First-principles data

formula, space group, case, measured, functional, result
(010)-oriented monoclinic TiGe₂F₈ surface, "Pc, no. 7", -, -, r2SCAN+rVV10, E_surf 0.4 J/m2
trigonal RuTiBiO₆, "P312, no. 149", -, -, r2SCAN+rVV10, "maximum local moment m_max 1.53 Bohr magnetons; saturation magnetization 0.00 T; lowest energy among non-FM spin configurations, referenced to FM -39 meV per magnetic atom"
RhHg2, P4/mmm, -, volume = 20.70 Å³/atom (diffraction), r2SCAN+rVV10, volume 21 Å³/atom
monoclinic Pb₂O₃, "P2₁/c, no. 14", v_{Pb}, -, "r2SCAN+rVV10, against HSE06's band edges", defect donor level below the conduction band edge 0.78 eV; EA − EV 1.12 eV; ionisation energy of the defect's deepest level with respect to the closer band edge 0.78 eV
tetragonal TaRuO₄, "I4₁md, no. 109", -, -, r2SCAN, volume 11 Å³/atom
cubic V₂CdCu₅O₁₂, "Pn3̄, no. 201", -, -, r2SCAN, maximum local moment m_max 0.82 Bohr magnetons; saturation magnetization 0.06 T; magnitude of the spin polarisation P at the Fermi energy 100 %
HoPaO4, R-3m, -, -, r2SCAN, shear modulus μ 98 GPa; Young modulus 253 GPa
tetragonal ZrSr₂GeO₆, "I4/m, no. 87", -, -, r2SCAN, computed E_gap 4.9 eV
orthorhombic Mg₄Bi₂O₉, "Pbcn, no. 60", -, -, r2SCAN, bulk modulus 129 GPa
(101̄2)-oriented hexagonal BiRh₂ surface, "P6₃/mmc, no. 194", -, -, r2SCAN+rVV10, E_surf 1.2 J/m2
monoclinic Tl₂Ba₅Mn₅S₁₂O₄₈, "P2, no. 3", -, -, r2SCAN+U, volume 14 Å³/atom
NiZnP, F-43m, -, -, r2SCAN, bulk modulus 144 GPa
orthorhombic Cu₂₃BiAgAs₇S₃₂, "Cmm2, no. 35", -, -, r2SCANh, mass per unit volume 4.60 g/cm^3; decomposition energy ΔEd (compound minus competing phases) 44 meV/atom
cubic MoBeO₄, "Pm3̄n, no. 223", -, -, DD-r2SCANH with spin-orbit coupling, computed E_gap 8.3 eV
trigonal ZrMgN₂, "P3m1, no. 156", -, -, r2SCAN, net spin moment 0.0 μ_B/atom
(0001)-oriented rhombohedral MgSr₄Te₅ surface, "R3̄m, no. 166", -, -, r2SCAN+rVV10, E_surf 0.5 J/m2
tetragonal tungsten bronze Ta₅Ba₃O₁₅, -, -, -, r2SCAN, computed E_gap 0.0 eV
monoclinic Hf₂Cs₂Te₅, "C2/m, no. 12", -, -, HSE06, computed E_gap 0.6 eV
rhombohedral BiBO₃, "R3̄c, no. 167", -, -, r2SCAN, mass per unit volume 6.82 g/cm^3; decomposition energy ΔEd (compound minus competing phases) 17 meV/atom; cohesive energy (E_coh) 5.37 eV/atom
tetragonal Pd₂NaSi₂, "I4/mmm, no. 139", -, -, r2SCAN, net spin moment 0.0 μ_B/atom
orthorhombic Ta₂CaO₄, "Pbcm, no. 57", -, -, HSEsol, ΔEf -2.8 eV/atom
trigonal HfY₂N₃, "P3̄m1, no. 164", -, -, r2SCAN, shear modulus μ 151 GPa; Young modulus 363 GPa
(010)-oriented orthorhombic Cu₂RhLa₂ surface, "Cmcm, no. 63", -, -, r2SCAN, WF 2.5 eV
hexagonal BiMn₂Te, "P6̄m2, no. 187", -, -, r2SCAN, mass per unit volume 7.55 g/cm^3; decomposition energy ΔEd (compound minus competing phases) 99 meV/atom; cohesive energy (E_coh) 2.98 eV/atom; total DOS at the Fermi energy 0.26 per eV per atom